## GaSCl (Pnma, No. 62)
r2SCAN+rVV10 results
highest vibration at Γ, without the longitudinal shift: 450 cm⁻¹
frequency of the strongest Raman line: 335 cm⁻¹
scattering efficiency of the strongest Raman line above 50 cm⁻¹: 556.1 10⁻⁹ per cm and steradian
scattering efficiency of all the Raman lines above 50 cm⁻¹, longitudinal ones aside: 1209.1 10⁻⁹ per cm and steradian
share of the strongest Raman line in the area of all above 50 cm⁻¹, longitudinal ones aside: 46 %

## LiGaO2 (I-42d, No. 122), temperature: 300, carriers: electrons, doping: 19
r2SCAN's bands with HSE06's correction to the gap (with spin-orbit coupling) results
theoretical band gap with spin-orbit coupling: 5.07 eV
measured: LiGaO2 (Pna21): band gap = 5.6 eV (powder, optical band gap)

## HfHg (P4/mmm)
r2SCAN results
largest atomic moment: 0.38 μB
magnetisation: 0.16 T
size of the spin polarisation at Fermi level: 26 %
lead of parallel spins over the best other order: 7 meV per magnetic atom

## Tl4SrV2O8 (C2, No. 5)
r2SCAN+rVV10 results
formation energy: -2.1 eV/atom

## Na2Li4Au3In3 (I-4m2, No. 119)
r2SCAN results
formation energy: -0.4 eV/atom

## Ti2NbIn (P42/mmc)
r2SCAN+rVV10 results
density: 6.98 g/cm³
energy above competing phases: 73 meV/atom
cohesive energy: 4.95 eV/atom
states at Fermi level: 1.19 per eV per atom

## RbBrClF (Cm, No. 8)
HSE06 results
theoretical least direct gap: 4.36 eV

## Ca2BCN (Cm, No. 8)
r2SCAN results
density: 2.70 g/cm³
cohesive energy: 5.35 eV/atom

## Pd5InAs (P4/mmm), wavelength: 633, thickness: 10
r2SCAN, from the optical spectrum results
plasma energy of the free electrons: 3.29 eV

## TlICl (I4/mmm)
r2SCAN+rVV10 results
net magnetic moment: 0.0 μB/atom

## CsRbSn2O3 (R-3m, No. 166)
HSE06 results
theoretical band gap: 1.8 eV

## CaIn (Pm-3m, No. 221)
r2SCAN results
formation energy: -0.6 eV/atom